First-principles data

Calculations on ZrSe₂Br₂ [C2/m, no. 12] with HSE06+D3(BJ) yield a computed maximum gap around the Fermi energy of 1.963 eV and a computed energy gap between occupied and unoccupied states of 1.963 eV.

With HSE06 hybrid DFT, we obtain for Ba2HoTaO6 [Fm-3m] a computed maximum gap around the Fermi energy of 5.004 eV, a computed energy gap between occupied and unoccupied states of 5.004 eV and a largest atomic spin magnetic moment of 3.936 μ_B.

With r2SCAN0, we obtain for the point defect Ge_{Al} in aluminum niobate [I4₁md, no. 109] (on 1 of 6 sublattice sites) a computed maximum gap around the Fermi energy of 2.347 eV, a computed energy gap between occupied and unoccupied states of 2.179 eV, a total spin moment per cell of 1 μ_B and a largest atomic spin magnetic moment of 0.534 μ_B.

With HSE06+D3(BJ), we obtain for In₅Ga₃Te₂Se₆ [P1, no. 1] a computed maximum gap around the Fermi energy of 1.240 eV and a computed energy gap between occupied and unoccupied states of 1.240 eV.

Calculations on Ga₄Al₂P₃Sb₃ [Cm, no. 8] with HSE06 hybrid DFT yield a computed maximum gap around the Fermi energy of 1.175 eV and a computed energy gap between occupied and unoccupied states of 1.175 eV.

With HISS, we obtain for the point defect S_{Se} in a sheet of TeSe₂ (on 1 of 24 sublattice sites) a computed maximum gap around the Fermi energy of 2.379 eV and a computed energy gap between occupied and unoccupied states of 2.379 eV.

With SOGGA, we obtain for the point defect V_{Se} (q = 0) (site 3 of 3) in Zn₇SSe₆ [Imm2, no. 44] (simulation box of 28 atoms) a computed maximum gap around the Fermi energy of 1.339 eV and a computed energy gap between occupied and unoccupied states of 1.339 eV.

With DFT (PBEsol), we obtain for I substituting for S (site 1 of 2) in GaPO2S2 [P1] (1 in 12) a computed maximum gap around the Fermi energy of 1.458 eV and a computed energy gap between occupied and unoccupied states of 0.240 eV.

Calculations on the point defect Se_{S} in Ag₄TeO₄S [P2₁3, no. 198] (on 1 of 4 sublattice sites) with HSE06 hybrid DFT yield a computed maximum gap around the Fermi energy of 1.507 eV and a computed energy gap between occupied and unoccupied states of 1.507 eV.

In the lab, undoped Hf2SSe3 (alloy, P-3m1) shows a band gap of 1.35 eV (300 K, optical absorption edge). With DFT (PBEsol), we obtain for a neutral Se vacancy (site 2 of 3) in Hf2SSe3 [P3m1] (24-atom cell) (remark: doubtful: the moment doesn't fit the electron count, so bands are partly filled on this k-mesh) a computed maximum gap around the Fermi energy of 0.315 eV and a computed energy gap between occupied and unoccupied states of 0.000 eV.

With DFT-LDA, we obtain for the point defect Cd_{Tl} in RbTlI₂ [R3m, no. 160] (on 1 of 7 sublattice sites) a computed maximum gap around the Fermi energy of 1.468 eV and a computed energy gap between occupied and unoccupied states of 0.147 eV.

With HSE06 hybrid DFT, we obtain for the point defect V_{Te} (q = 0) (site 1 of 3) in Pb₈Se₃Te₅ [Pmm2, no. 25] (simulation box of 32 atoms) a computed maximum gap around the Fermi energy of 0.336 eV and a computed energy gap between occupied and unoccupied states of 0.202 eV.